First-principles data

1. BaGe<sub>2</sub>Cl<sub>6</sub> (space group C2/m, No. 12): vdW-DF-cx density 3.17 g/cm³, energy above competing phases 30 meV/atom
2. La<sub>2</sub>Ru<sub>2</sub>Al (space group Cmce, No. 64): DFT (r2SCAN) energy of formation -0.4 eV per atom
3. Lu<sub>3</sub>SbS<sub>6</sub> (space group C2/c, No. 15): r2SCAN+rVV10 density 5.70 g/cm³, energy above competing phases 26 meV/atom, cohesive energy 5.31 eV/atom
4. beryllium zeolitic imidazolate framework with the CN group in the 2-position and fluorine in the 4,5-positions: our DFT code (rVV10) stiffness under even strain 13.6 GPa, refractive index 1.447, static permittivity 2.50
5. RhBe (space group Pm-3m, No. 221): DFT (PBE) net moment 0.0 μB per atom
6. 1.4-µm-thick Al<sub>4</sub>AsSb<sub>3</sub> doped at 3×10¹⁶ cm⁻³: VASP (mBJ) (remark: an upper limit) log10 of the tunnelling current at breakdown -20 A/cm²
7. BiScGeTe<sub>4</sub> (space group C2/m, No. 12): r2SCAN+rVV10 exfoliation energy 27.6 meV/Å², exfoliation energy without the dispersion term 11.8 meV/Å²
8. BaYCu<sub>4</sub> (space group Pmma, No. 51): DFT (r2SCAN) net moment 0.0 μB per atom
9. rhombohedral BaTiO<sub>3</sub> (space group R3m, No. 160): r2SCAN+rVV10 volume 13 Å³ per atom [measured: volume = 12.83 Å³/atom (diffraction)]
10. (−1, −1)%-strained hexagonal BN with the boron atoms at (-1,-2) and (-3,-3) and the nitrogen atoms at (-1,-2) and (-1,-3) replaced by carbon: ΔSCF with r2SCAN triplet above the ground state 0.985 eV
11. K<sub>2</sub>NiAs<sub>2</sub> (space group Cmcm, No. 63): r2SCAN+rVV10 volume 26 Å³ per atom [measured: volume = 26.32 Å³/atom (diffraction)]
12. Th<sub>2</sub>TlC<sub>2</sub>Te<sub>2</sub> (space group C2/m, No. 12): DFT (r2SCAN) energy of formation -0.8 eV per atom
13. Pd<sub>3</sub>Bi<sub>2</sub>S<sub>2</sub> (space group I2<sub>1</sub>3, No. 199): DFT (r2SCAN) volume 21 Å³ per atom
14. GaP:Zn ([Zn] = 10^19.5 cm⁻³, growth temperature 620 °C, anion share 0.55): VASP (PBEsol with hybrid band edges) log10 of the holes per cm³ 18.54, acceptor level 0.0451 eV, supersaturation 0.0773 eV
15. 4H-SnS<sub>2</sub> (space group P6<sub>3</sub>mc, No. 186), (10-13) facet: r2SCAN+rVV10 surface energy 0.6 J/m²
16. vacancy-ordered double perovskite Cs₂TiI₆: r2SCAN+rVV10 volume 41 Å³ per atom
17. Rh<sub>2</sub>In<sub>2</sub>Pb (space group P-3m1, No. 164): DFT (r2SCAN) theoretical band gap 0.0 eV
18. LaCoNi<sub>4</sub> (space group Cmmm, No. 65): DFT (r2SCAN) net moment 0.5 μB per atom
19. Ni<sub>4</sub>SiP (space group Pmn2<sub>1</sub>, No. 31): DFT (r2SCAN) energy of formation -0.5 eV per atom
20. Pb<sub>5</sub>Sn<sub>4</sub>Te<sub>10</sub> (space group C2/m, No. 12): DFT (r2SCAN) volume 34 Å³ per atom
21. Ag<sub>3</sub>PS<sub>4</sub> (space group Pmn2<sub>1</sub>, No. 31): r2SCAN+rVV10 density 4.80 g/cm³, energy above competing phases -16 meV/atom, cohesive energy 3.42 eV/atom
22. Lu<sub>2</sub>Te<sub>3</sub> (space group Cmc2<sub>1</sub>, No. 36): hybrid DFT (HSE06) theoretical least direct gap 2.09 eV
23. MoS2, doped with 10^19.5 cm⁻³ Nb, grown at 1100 °C with anion share 1: our DFT code (r2SCAN) log10 of the holes per cm³ 19.04, acceptor level 0.0980 eV, supersaturation -0.763 eV
24. SnS:Na ([Na] = 10^20.3 cm⁻³, growth temperature 700 °C, anion share 1): HSE (33% exact exchange) defect energies in mass action log10 of the holes per cm³ 20.30, log10 of the solubility per cm³ 20.22, supersaturation 0.0373 eV